Computed values

| compound | symmetry | case | method | remark | result | experiment |
|---|---|---|---|---|---|---|
| ordered W₀.₂₅Mo₀.₇₅Te₂ | Imm2, #44 | neutral tellurium vacancy (site 2 of 4), 24-atom supercell | PBE0 | - | calculated widest DOS gap near the Fermi level E_F 1.146 eV; calculated ε(lowest unoccupied) − ε(highest occupied) 1.146 eV | - |
| gamma-indium(III) selenide | - | neutral selenium vacancy (site 1 of 3), 30-atom supercell | PBE0@PBE | - | calculated widest DOS gap near the Fermi level E_F 2.384 eV; calculated ε(lowest unoccupied) − ε(highest occupied) 2.384 eV | undoped In2Se3 (γ, P61): band gap 1.81 eV |
| InGa2Al3N6 | P3m1 | - | DFT (PBE) | - | calculated widest DOS gap near the Fermi level E_F 1.288 eV; calculated ε(lowest unoccupied) − ε(highest occupied) 1.288 eV | - |
| aluminum nitride | - | - | DFT (PBEsol) | - | calculated widest DOS gap near the Fermi level E_F 4.113 eV; calculated ε(lowest unoccupied) − ε(highest occupied) 4.113 eV | band gap 6.2 eV (wurtzite, 300 K, direct) |
| InGa2N3 | P3m1 | - | HSE06@PBE | - | calculated widest DOS gap near the Fermi level E_F 1.401 eV; calculated ε(lowest unoccupied) − ε(highest occupied) 1.401 eV | - |
| sodium orthovanadate | I4̄2m, #121 | neutral oxygen vacancy, 32-atom supercell | DFT (PBE) | - | calculated widest DOS gap near the Fermi level E_F 2.213 eV; calculated ε(lowest unoccupied) − ε(highest occupied) 1.667 eV | - |
| tantala | Cmmm, #65 | phosphorus replacing oxygen (site 1 of 3), 1 in every 20 substituted | LAK | - | calculated widest DOS gap near the Fermi level E_F 0.951 eV; calculated ε(lowest unoccupied) − ε(highest occupied) 0.000 eV | undoped Ta2O5 (phase not stated): band gap 4.2 eV (300 K) |
| Cu3TaSe4 | P-43m | S substituting for Se, 1 in 16 | hybrid DFT (HSE06) | - | calculated widest DOS gap near the Fermi level E_F 2.415 eV; calculated ε(lowest unoccupied) − ε(highest occupied) 2.415 eV | undoped Cu3TaSe4 (P-43m): band gap 2.43 eV (powder, optical absorption) |
| rock-salt CsCl | Fm-3m | Rb substituting for Cs, 1 in 16 | HSE06@PBE | - | calculated widest DOS gap near the Fermi level E_F 6.154 eV; calculated ε(lowest unoccupied) − ε(highest occupied) 6.154 eV | undoped CsCl (Pm-3m): band gap 8.3 eV |
| GeSiO4 | P-421m | neutral O interstitial, 24-atom cell | r2SCANh | - | calculated widest DOS gap near the Fermi level E_F 4.681 eV; calculated ε(lowest unoccupied) − ε(highest occupied) 4.681 eV | - |
| TiSiC₂ | P3m1, #156 | - | hybrid DFT (HSE06) | - | calculated widest DOS gap near the Fermi level E_F 1.944 eV; calculated ε(lowest unoccupied) − ε(highest occupied) 1.944 eV | - |
| SnSSe | P3m1, #156 | tellurium replacing sulfur (site 2 of 3), 1 in every 12 substituted | HSE06@PBE | - | calculated widest DOS gap near the Fermi level E_F 1.102 eV; calculated ε(lowest unoccupied) − ε(highest occupied) 1.102 eV | SnSSe (alloy, P-3m1): band gap 1.59 eV (nanostructure, diffuse reflectance) |
| ordered Ga₀.₂₅Al₀.₇₅N | P3m1, #156 | - | MS2 | - | calculated widest DOS gap near the Fermi level E_F 3.604 eV; calculated ε(lowest unoccupied) − ε(highest occupied) 3.604 eV | Ga0.25Al0.75N (alloy, wurtzite, P63mc): band gap 5.25 eV (film, 300 K, deep-UV photoluminescence) |
| WMoS₂Se₂ | P6̄m2, #187 | arsenic replacing selenium, 1 in every 8 substituted | rev-vdW-DF2 | doubtful | calculated widest DOS gap near the Fermi level E_F 0.494 eV | WMoS2Se2 (alloy, P63/mmc): optical gap 1.74 eV (nanostructure, UV-Vis absorbance) |
| WMoO6 | P4cc | - | HSE06@PBE | - | calculated widest DOS gap near the Fermi level E_F 2.423 eV; calculated ε(lowest unoccupied) − ε(highest occupied) 2.423 eV | - |
| Si₃As₄ | P4̄3m, #215 | sulfur replacing arsenic, 1 in every 16 substituted | PBE+D3 | - | calculated widest DOS gap near the Fermi level E_F 0.271 eV; calculated ε(lowest unoccupied) − ε(highest occupied) 0.000 eV | - |
| ordered Ga₀.₇₅Al₀.₂₅Sb | R3m, #160 | - | DFT (r2SCAN) | - | calculated widest DOS gap near the Fermi level E_F 0.538 eV; calculated ε(lowest unoccupied) − ε(highest occupied) 0.538 eV | - |
| delafossite LaCuO₂ | - | (0001) biaxial strain ε_∥ = -1.5%, ordered-cell indexing | PBE+D4 | - | calculated widest DOS gap near the Fermi level E_F 2.740 eV; calculated ε(lowest unoccupied) − ε(highest occupied) 2.740 eV | - |
| Sc3InAlN5 | R3m | neutral Al-on-Sc antisite (site 3 of 3), 30-atom cell | r2SCANh | - | calculated widest DOS gap near the Fermi level E_F 2.316 eV; calculated ε(lowest unoccupied) − ε(highest occupied) 2.316 eV | - |
| ordered Ge₀.₁₂₅Si₀.₈₇₅ | P4̄m2, #115 | neutral interstitial oxygen atom, biaxially strained by -3% in the (001) plane, cell of 32 atoms | PBE0@PBE | - | calculated widest DOS gap near the Fermi level E_F 1.546 eV; calculated ε(lowest unoccupied) − ε(highest occupied) 1.546 eV | - |
| monoclinic HfO2 | P21/c | neutral O vacancy (4-fold site), 24-atom cell | DFT (PBE) | - | calculated widest DOS gap near the Fermi level E_F 2.140 eV; calculated ε(lowest unoccupied) − ε(highest occupied) 1.393 eV | undoped HfO2 (monoclinic, P21/c): band gap 5.31 eV (powder, 300 K, diffuse reflectance) |
| cubic perovskite strontium metasilicate | - | neutral oxygen vacancy, 40-atom supercell | PBE0@PBE | - | calculated widest DOS gap near the Fermi level E_F 2.799 eV; calculated ε(lowest unoccupied) − ε(highest occupied) 2.799 eV | - |
| defect chalcopyrite zinc gallium telluride | I4̄, #82 | neutral gallium vacancy (site 1 of 2), 35-atom supercell | DFT (PBE) | doubtful: the moment doesn't fit the electron count, so bands are partly filled on this k-mesh | calculated widest DOS gap near the Fermi level E_F 0.897 eV; calculated ε(lowest unoccupied) − ε(highest occupied) 0.000 eV | undoped ZnGa2Te4 (defect chalcopyrite, I-4): band gap 1.35 eV (298 K, structure assignment uncertain) |
| zinc blende ZnS | F-43m | - | HSE06@PBE | - | calculated widest DOS gap near the Fermi level E_F 3.589 eV; calculated ε(lowest unoccupied) − ε(highest occupied) 3.589 eV | band gap 3.68 eV (zinc blende, direct, bulk) |